First-principles data

compound & space group & case & experiment & method & calculated band gap [eV] \\
\hline
scotlandite (PbSO$_{3}$) & - & (010)-oriented surface, 10.6 Å film & - & HSE06@PBE & 4.19 \\
orthorhombic AuCuSn$_{2}$(001) & Pnnm & 6.5 Å film & - & DFT-PBEsol & 0.00 \\
B19 WIr & Pmma & (001) surface, 4.9 Å film & - & optB86b-vdW & 0.00 \\
Ge$_{6}$Te$_{5}$S & - & 2D form & - & PBE0@PBE & 1.98 \\
3R-WS2 & R3m & sheet, 2 layers & WS2 (3-layer polytype, R3m): optical gap 1.7 eV (nanostructure, 2 layers, photoluminescence) & DFT (LDA) & 1.30 \\
ThTe2I2 & C2/m & sheet, 3 layers & - & rVV10 & 0.74 \\
monoclinic ZnWO$_{4}$(001) & P2/c & 10.0 Å film & - & HSE06@PBE & 5.11 \\
monoclinic WMo$_{2}$S$_{6}$ & Cm & 2D form, 2 layers & - & HSE06@PBE & 1.82 \\
rhombohedral ordered Sc$_{0.75}$Al$_{0.25}$N(11-20) & R-3m & 6.2 Å film & - & DFT-PBEsol & 1.03 \\
Ge2Bi2Te5 & Cm & - & - & DFT-PBEsol & 0.25 \\
orthorhombic ordered W$_{0.5}$Mo$_{0.5}$Se$_{2}$ & Pmma & 2D form, 2 layers & W0.5Mo0.5Se2 (monolayer, P63/mmc): optical gap 1.63 eV (monolayer, 12 K, photoluminescence) & r2SCAN+rVV10 & 1.24 \\
tetragonal PbHfO$_{3}$ & P4mm & - & PbHfO3 (perovskite, Pbam): band gap 3.4 eV (optical measurement) & DFT-PBE & 2.24 \\
wurtzite InN & P63mc & (10-10) surface, 12.4 Å film & bulk InN (wurtzite, P63mc): band gap 0.69 eV (0 K) & DFT-PBE & 0.22 \\
L10 PtPd & - & - & - & DFT-PBEsol & 0.00 \\
tetragonal ordered Cd$_{0.8}$Hg$_{0.2}$Te(100) & I-4 & 10.3 Å film & bulk Cd0.8Hg0.2Te (alloy, F-43m): band gap 1.05 eV (300 K, optical transmission) & PBE0@PBE & 2.36 \\
monoclinic RbAuI$_{3}$ & C2/m & - & band gap 1.11 eV (distorted double perovskite, monoclinic, powder absorption spectroscopy) & HSE06@PBE & 1.19 \\
monoclinic ordered ScGa$_{0.5}$Al$_{0.5}$S$_{3}$ & Cm & - & - & DFT (LDA) & 1.13 \\
Zr4N4Cl3Br & - & sheet & - & HSE06@PBE & 3.14 \\
monoclinic InAl$_{3}$Ga$_{2}$N$_{6}$ & Cm & - & - & HSE06@PBE & 3.19 \\
orthorhombic CuAl$_{7}$(110) & Pmmm & 6.8 Å film & - & DFT-PBEsol & 0.00 \\
Na2S & - & (111) film, about 11 Å thick & - & HSE06@PBE & 3.37 \\
trigonal ordered GaTe$_{0.5}$Se$_{0.5}$ & P3m1 & 2D form, 1 layer & GaTe0.5Se0.5 (alloy, monoclinic, C2/m): band gap 1.8 eV (nanostructure, photoluminescence) & HSE06@PBE & 1.93 \\
monoclinic ZnHfO$_{3}$ & C2/m & - & - & HSE06@PBE & 5.17 \\
rhombohedral ordered Ba$_{0.5}$Sr$_{0.5}$F$_{2}$ & R-3m & - & - & DFT-PBE & 6.52 \\
orthorhombic Ba$_{2}$CaHf$_{2}$ZrO$_{9}$ & Amm2 & - & - & DFT-PBE & 3.44 \\
ZnTe & F-43m & (110) surface, 19.3 Å film & bulk ZnTe (zincblende, F-43m): band gap 2.28 eV (300 K) & HSE06@PBE & 2.45 \\
trigonal In$_{2}$BAs$_{3}$(11-20) & P3m1 & 6.1 Å film & - & DFT-PBE & 0.30 \\
trigonal ordered Ga$_{0.5}$Al$_{0.5}$N(11-20) & P3m1 & 4.8 Å film & - & HSE06@PBE & 2.72 \\
cubic SrTiO$_{3}$ & - & - & band gap 3.2 eV (powder, photoelectrochemical photocurrent spectrum) & GW (G0W0@PBE) & 3.49 \\
orthorhombic CaPbTi$_{2}$O$_{5}$S & Amm2 & - & - & r2SCAN+rVV10 & 2.00 \\
Zr2SnPtSe8 & - & sheet & - & hybrid DFT (HSE06) & 0.95 \\
alpha-quartz GeO2 & P3221 & (0001) surface, 7.6 Å film & bulk GeO2 (hexagonal, quartz type, P3121): band gap 6.6 eV & PBE0@PBE & 5.19 \\